Simulation summary

[DFT (PBEsol)] GaAlO3 in #1, neutral V_O (site 5 of 6), simulation box of 30 atoms: calculated widest gap near the Fermi level = 2.746 eV, calculated gap between filled and empty levels = 2.746 eV; vs experimental value: GaAlO3 (alloy, R-3c): band gap = 6.45 eV (film, XPS energy-loss onset)